DFT results

## MgTiIrGa (F-43m), (110) surface, 6.6 Å film
HSEsol+SOC results
calculated energy band gap: 0.00 eV

## Al₄AsSb₃(112̄0) slab (P3m1), 8.5 Å film
HSE06 hybrid DFT results
calculated energy band gap: 1.88 eV

## Ti₃Pd₇(100) slab (C2/m), 13.7 Å film
r2SCAN meta-GGA results
calculated energy band gap: 0.00 eV

## SrSn₂Te₃ (Immm)
DFT (PBEsol) results
calculated energy band gap: 0.62 eV

## InSeO3F (P-1)
sX-LDA results
calculated energy band gap: 4.35 eV

## MoCoNi₂Si₅(010) slab (Imm2), 7.6 Å film
HSE06 hybrid DFT results
calculated energy band gap: 0.00 eV

## CsInBr₃(101̄0) slab (R3̄), 9.4 Å film
HISS results
calculated energy band gap: 2.19 eV

## TiIrGe(112̄0) slab (P6̄m2), 6.4 Å film
HSE06 hybrid DFT results
calculated energy band gap: 0.00 eV
experiment: bulk TiIrGe (Pnma): band gap 0 eV (a metal, no gap)

## RhGeO₄ (Cmmm)
vdW-DF3-opt1 results
calculated energy band gap: 0.00 eV

## TiTa₂W₈(100) slab (C2/m), 15.6 Å film
HSE06 hybrid DFT results
calculated energy band gap: 0.00 eV

## LuPtAl (Pnma)
HSEsol+SOC results
calculated energy band gap: 0.00 eV

## ScPt₂Zn (I4̄m2)
DFT-LDA results
calculated energy band gap: 0.00 eV

## Ca₂Ir₂InSn₃ (Cm)
HSE06 hybrid DFT results
calculated energy band gap: 0.00 eV

## L12 Pd3Sn (Pm-3m), (311) surface, 3.6 Å film
r2SCAN meta-GGA results
calculated energy band gap: 0.00 eV

## Co₃Ni₃In₂ (Fmmm)
HSE06 hybrid DFT results
calculated energy band gap: 0.00 eV

## CsHg₂GaSe₄ (I222)
HSE06 hybrid DFT results
calculated energy band gap: 2.38 eV